| formula | symmetry | system | functional | remark | result | measured |
|---|---|---|---|---|---|---|
| Pr₂BiN | P4/nmm | - | r2SCAN | - | hyperbolic bandwidth 0.00 eV; C* 1; L* 69; redness (a*) -1; color coordinate b* 0.0; α_sol (flat surface) 62 % | - |
| LaPd₈Cu₄(001) surface | I4/mmm | - | r2SCAN | - | surface energy per unit area 1.6 J m-2 | - |
| Cu11V6O26 | P-1 | - | r²SCAN+U | - | mean free path at which the normalized cumulative κ_ph reaches 0.5 at 300 K in r²SCAN+U BTE calculations 21.5 nm; 4-phonon to total scattering rate ratio τ_4ph⁻¹/τ_tot⁻¹ for heat-carrying modes (phonon BTE, r2SCAN+U, 300 K) 15.7 % | - |
| perovskite YScO₃ | - | - | G0W0 from r²SCAN | - | onset of fast impact ionization (II) by conduction electrons in one-shot GW 9.39 eV; theoretical G0W0 band gap used for the impact ionization rates 7.12 eV; G0W0 onset of fast hole-initiated impact ionisation 16.0 eV; G0W0 electron lifetime at 15 eV above the CBM 0.79 fs | YScO3 (amorphous): band gap 6.0 eV (film) |
| AgCdGaTe3 | Cc | temperature: 300, bands: hse06, carriers: electrons, doping: 19 | phonons at Γ and the response to a field (r²SCAN+rVV10) | - | low-frequency dielectric constant used as input to AMSET 11.9; effective polar phonon frequency in energy units 20 meV | - |
| Hf₂VIr₃(011̄5) surface | R3̄m | - | r2SCAN | - | work function φ 4.3 eV | - |
| Ba₄O₃ | R3̄m | - | vdW-DF3-opt2 | - | E_f -2.3 eV atom⁻¹ | - |
| Ca8Ni | Fm-3m | (331) surface, no spin | r2SCAN | perhaps lowered by a distortion | surface energy per unit area 0.5 J m-2 | - |
| Ba₃P₁₄ | P2₁/c | - | r2SCAN | - | E_f -0.6 eV atom⁻¹ | - |
| rhombohedral Sb2Se3 | R-3m | - | r²SCAN+D4 | - | mass per unit volume 5.83 g/cc; energy relative to the most stable decomposition products 19 meV atom⁻¹ | Sb2Se3 (orthorhombic, Pnma): density 5.81 g/cm³ (298 K) |
| Ag₂AuF | R3m | - | r2SCAN | - | net magnetic moment μ 0.0 μB/atom | - |
| BaCu2SnSe4 | Ama2 | (011) surface | r²SCAN+rVV10 | may be polar | surface energy per unit area 0.5 J m-2 | - |
| antiperovskite La₃AlN | Pm3̄m | - | phonons alone in r²SCAN, at 300 K | - | electron mean free path at 300 K 6.0 nm; ρ_ph(300 K) 39.58 μΩ cm | - |
| Sr₂CaMoO₆ | I4/m | - | HSE06 | - | theoretical minimum direct energy gap 3.76 eV | Sr2CaMoO6 (P21/c): optical gap 2.7 eV (at room temperature, from the onset of optical absorption) |
| Cu₄MnTe₄ | C2/m | - | r²SCAN+U | - | net magnetic moment μ 0.5 μB/atom | - |
| ZnGa₂GeN₄ | I4̄2m | - | HSE06, with r²SCAN's spin-orbit correction | - | theoretical band gap energy E_g of the photodiode material 2.99 eV | - |